Simulation summary

According to PBEsol, Sr2CoGa2O6 (C2/m) has an E_f of -1.88 eV atom⁻¹.

According to r2SCAN, AgCu4NiIn2 (Pm) has an E_f of 0.02 eV atom⁻¹.

At the SOGGA level, TaNb₃W₂Mo₆ (Immm) (remark: doubtful: it includes the strain energy of another functional's geometry) shows an E_f of -0.07 eV atom⁻¹.

According to RPA@r2SCAN, MgLaPt₂Al₂ (P3̄m1) has an E_f of -0.94 eV atom⁻¹.

According to PBEsol, Cu₃Ga (Pm3̄m) has a K_0 of 152 GPa.

At the PBEsol level, Ca₂Sn₄BiSb₃ (Pm) (at 2 GPa) shows a longest Bi bond length in the first coordination shell of 3.656 angstrom and a volume strain ε_V of -3.907 %.

According to HSE06@PBE, Ga₄TeSe₃ (P6₃mc) has a calculated bandgap energy of 1.09 eV.

Measurements on H8TiN2F6 (P-3m1) at ambient pressure find a volume of 8.39 Å³/atom (diffraction). According to vdW-DF2, H₈TiN₂F₆ (P3̄m1) (at 3 GPa) has an average volume per atom of 8.1 Å³ per atom.

At the r2SCAN+rVV10 level, C₁₂H₃₆Br₂P₄Tc (I4̄2m) (at 3 GPa) shows a net magnetic moment μ of 0.02 μB per atom.

In experiments on unstrained SnSe (orthorhombic alpha-SnSe, Pnma), the band gap is 0.96 eV (single crystal, 300 K). According to r2SCAN+rVV10, β-SnSe (Cmcm) (+1.5% biaxial strain in the (001) plane) has a calculated bandgap energy of 0.29 eV.

At the LDA level, Li2CdSTe (P3m1) (+4.5% biaxial strain in the (0001) plane, other dimensions held) shows a directionally averaged hole effective mass (harmonic mean) of 0.332 m_0.

According to r2SCAN+rVV10, Mo₄Co₂NiRu (Pmm2) has a density of states within about 0.4 eV of the Fermi energy of 0.969 states/eV per atom.

At the PBEsol level, Ta₂Ru₅Co (P4/mmm) shows an average volume per atom of 13.9 Å³ per atom.

At the LDA level, AgPtAu₆ (I4/mmm) shows a density of states within about 0.2 eV of the Fermi energy of 0.319 states/eV per atom.

At the HSE06+D3 level, TiSeS4 (P2/m) (-3.6% biaxial strain in the (100) plane) shows a calculated bandgap energy of 1.01 eV.

At the LDA level, MgInSnSb (P4mm) (+0.75% uniaxial strain along [001]) (remark: doubtful) shows a density of states within about 0.2 eV of the Fermi energy of 0.418 states/eV per atom and an average electron speed at the Fermi level of 9.064 10⁵ m/s.